Computed values

ZnIn4Sb5 in I-4 was studied in PBEsol, Reuss's bound at 300 K, where its PBEsol Reuss bulk modulus K_R at room temperature equals 43 GPa.

bismuth tantalate in P2/c, no. 13 was studied in the Bethe-Salpeter equation (on r2SCAN's bands), where its Bethe-Salpeter binding energy E_b of the first singlet exciton equals 0.287 eV, its energy of the first bright exciton relative to the lowest singlet exciton equals 0.000 meV, its first bright exciton's total oscillator strength equals 0.67 per nm³ and its singlet–triplet exchange splitting of the lowest exciton equals 20.7 meV.

Within HSE06+D3, BiSrTe₂Br in P3m1, no. 156 is found to have a mean atomic volume of 34 Å3/atom.

Within r2SCAN, Be₄Na₄AsP₃ in P6̄m2, no. 187 is found to have a crystallographic density D_x of 2.35 g cm⁻³, a decomposition energy (negative if stable) of 6 meV atom⁻¹ and an atomization energy per atom of 3.28 eV per atom.

Within HSE06+D3, Ga₁₁Cu₇S₂₀ in P222, no. 16 is found to have a calculated bandgap energy of 1.7 eV.

half-Heusler SnPtTh was studied in r2SCAN, where its net spin moment equals 0.0 μ_B/atom.

Within rev-vdW-DF2, SCl₂I₂ in P2/c, no. 13 is found to have a formation energy of -0.1 eV per atom.

Within r2SCAN, RBBF in R32, no. 155 is found to have a crystallographic density D_x of 2.96 g cm⁻³, a decomposition energy (negative if stable) of -31 meV atom⁻¹ and an atomization energy per atom of 5.80 eV per atom.

edgarbaileyite (Hg₆Si₂O₇) was studied in r2SCAN, where its electron DOS mass equals 1.33 m_0, its electron effective mass in the lightest direction equals 0.67 m_0, its m*_e along the heaviest axis equals 1.70 m_0, its energy separation to the next conduction band at the CBM equals 1.00 eV, its hole DOS mass equals 2.66 m_0 and its hole effective mass in the lightest direction equals 0.40 m_0.

V14OsSb in R-3m was studied in r2SCAN, where its mean atomic volume equals 14 Å3/atom.

Within HSE06, Sb₂SeS₂ in R3m, no. 160 is found to have a calculated smallest valence-to-conduction band separation at the same k-point of 0.66 eV. As measured, Sb2SeS2 (alloy, Pnma) has a band gap of 1.42 eV (film, optical transmission).

Within r2SCAN+rVV10, Li₃O₂H₂I in Pmmn, no. 59 is found to have a mean atomic volume of 14 Å3/atom.

Within r2SCAN, Cu₃RhYb₂ in R3̄m, no. 166 is found to have a mean atomic volume of 16 Å3/atom.

AgSb₂Se₃Cl in P1̄, no. 2 was studied in r2SCAN+rVV10, where its crystallographic density D_x equals 5.99 g cm⁻³, its decomposition energy (negative if stable) equals 0 meV atom⁻¹ and its atomization energy per atom equals 3.01 eV per atom.

Within r2SCAN, Al₃AsS₃ in Pmm2, no. 25 is found to have a formation energy of -1.0 eV per atom.

CdHg₂Se₂I₂ in P4̄m2, no. 115 was studied in r2SCAN+rVV10, where its net spin moment equals 0.0 μ_B/atom.